N substituting for O (site 2 of 6) in MgCdZn6O8 (Cm) (1 in 16) was studied in DFT-HSE06, where its calculated widest gap near the Fermi level equals 1.514 eV, its calculated gap between filled and empty levels equals 0.000 eV, its net spin moment of the cell equals 1 μB and its largest spin moment on one atom equals 0.496 μB.
Within PW91, the neutral P self-interstitial in Ga2AlP2Sb (Imm2) (-2.25% biaxial strain in the (001) plane ({001} in the parent tetragonal cell), 30-atom supercell) is found to have a calculated widest gap near the Fermi level of 0.543 eV and a calculated gap between filled and empty levels of 0.000 eV.
Within r²SCANh, Al3GaO6 (Cm) is found to have a calculated widest gap near the Fermi level of 5.615 eV and a calculated gap between filled and empty levels of 5.615 eV. Experimentally, Al3GaO6 (alloy, R-3c) has a band gap of 7.88 eV (film, XPS energy-loss onset).
Within PW91, the neutral O self-interstitial in lithium metasilicate (Cmc2_1) (48-site supercell) is found to have a calculated widest gap near the Fermi level of 4.101 eV and a calculated gap between filled and empty levels of 4.101 eV.
Within DFT-r2SCAN, O substituting for N (site 6 of 8) in SiGe5N8 (Cc) (1 in 16) is found to have a calculated widest gap near the Fermi level of 2.760 eV and a calculated gap between filled and empty levels of 0.000 eV.
Neutral antisite Si on the Zr sublattice (4-fold site) in HfZr2SiO8 (I-4) (24-site supercell) was studied in HSE06@PBE, where its calculated widest gap near the Fermi level equals 6.143 eV and its calculated gap between filled and empty levels equals 6.143 eV.
A neutral Li vacancy (next to 6 Li and 4 N) in Li16Nb2N8O (R-3) (27-atom cell) was studied in DFT-HSE06, where its calculated widest gap near the Fermi level equals 3.745 eV, its calculated gap between filled and empty levels equals 0.000 eV, its net spin moment of the cell equals 1 μB and its largest spin moment on one atom equals 0.206 μB.
Within PBE0@PBE, neutral antisite Se on the Cd sublattice in ordered CdS0.5Se0.5 (P-4m2) (32-site supercell) is found to have a calculated widest gap near the Fermi level of 2.131 eV and a calculated gap between filled and empty levels of 2.131 eV.
GaAlAsP (Pm) was studied in DFT-r2SCAN, where its calculated widest gap near the Fermi level equals 1.603 eV and its calculated gap between filled and empty levels equals 1.603 eV.
Zr at the Al position (4-fold site) in θ-alumina (1 out of 12) was studied in HSE06@PBE, where its calculated widest gap near the Fermi level equals 4.420 eV, its calculated gap between filled and empty levels equals 1.441 eV, its net spin moment of the cell equals 1 μB and its largest spin moment on one atom equals 0.504 μB. When undoped Al2O3 (θ, C2/m) is measured, the band gap is 7.4 eV.
Neutral antisite Hf on the Ti sublattice in hafnium zirconium titanium oxide Hf2ZrTiO8 (I-4) (48-site supercell) was studied in rSCAN, where its calculated widest gap near the Fermi level equals 3.831 eV and its calculated gap between filled and empty levels equals 3.831 eV.
Within PBEsol0, Mg2Zn4S3Se3 (P3m1) is found to have a calculated widest gap near the Fermi level of 3.417 eV and a calculated gap between filled and empty levels of 3.417 eV.
Within HSE06@PBE, a neutral S vacancy in MoSBr (F-43m) (24-atom cell) is found to have a calculated widest gap near the Fermi level of 1.642 eV and a calculated gap between filled and empty levels of 1.642 eV.
A neutral missing In atom in scandium indium aluminum oxide ScInAl2O6 (R3) (40-site supercell) was studied in DFT-PBEsol, where its calculated widest gap near the Fermi level equals 3.552 eV and its calculated gap between filled and empty levels equals 0.086 eV.
Within DFT-PBEsol, Sb at the Ti position (site 2 of 2) in hafnium zirconium titanium oxide HfZrTi2O8 (Pm) (1 out of 4) is found to have a calculated widest gap near the Fermi level of 1.942 eV and a calculated gap between filled and empty levels of 0.459 eV.
A neutral missing O atom (site 3 of 4) in barium zinc oxide Ba2ZnO3 (C2/c) (24-site supercell) was studied in HSE06@PBE, where its calculated widest gap near the Fermi level equals 2.391 eV and its calculated gap between filled and empty levels equals 2.391 eV.
Within DFT (LDA), a neutral missing Al atom (next to 1 As and 3 P) in ordered AlP0.5As0.5 (R3m) (28-site supercell) is found to have a calculated widest gap near the Fermi level of 1.239 eV and a calculated gap between filled and empty levels of 0.000 eV.
Within DFT-PBEsol, neutral antisite Al on the In sublattice in ordered In0.5Al0.5P (Pmc2_1) (32-site supercell) is found to have a calculated widest gap near the Fermi level of 1.451 eV and a calculated gap between filled and empty levels of 1.451 eV. As measured, In0.5Al0.5P (zincblende random alloy, F-43m) has a smallest direct gap of 2.6 eV (film, low-temperature optical absorption).
ordered Hf0.5Zr0.5O2 (P-4m2) was studied in HSE06@PBE, where its calculated widest gap near the Fermi level equals 6.275 eV and its calculated gap between filled and empty levels equals 6.275 eV.
Ge at the Al position (site 2 of 5) in ordered AlP0.8As0.2 (R3m) (6.67% Ge-doped) was studied in DFT-HSE06, where its calculated widest gap near the Fermi level equals 1.366 eV and its largest spin moment on one atom equals 0.126 μB.
Within DFT-r2SCAN, the neutral vanadium self-interstitial in tetragonal scheelite bismuth vanadate (I4_1/a) (24-site supercell) is found to have a calculated widest gap near the Fermi level of 1.142 eV and a calculated gap between filled and empty levels of 0.201 eV.
Within HSE06@PBE, a neutral missing Si atom (site 1 of 2) in ordered Ge0.25Si0.75O2 (C2) (24-site supercell) is found to have a calculated widest gap near the Fermi level of 2.711 eV, a calculated gap between filled and empty levels of 2.076 eV, a net spin moment of the cell of 4 μB and a largest spin moment on one atom of 0.561 μB.
Nb at the Zr position (4-fold site) in Zr3Ge3N8 (R-3m) (16.7% Nb-doped) was studied in DFT-PBE, where its calculated widest gap near the Fermi level equals 1.249 eV and its calculated gap between filled and empty levels equals 0.000 eV.
Within PBE+D3(BJ), Bi2Sb2S3Te3 (Cm) is found to have a calculated widest gap near the Fermi level of 0.420 eV and a calculated gap between filled and empty levels of 0.420 eV.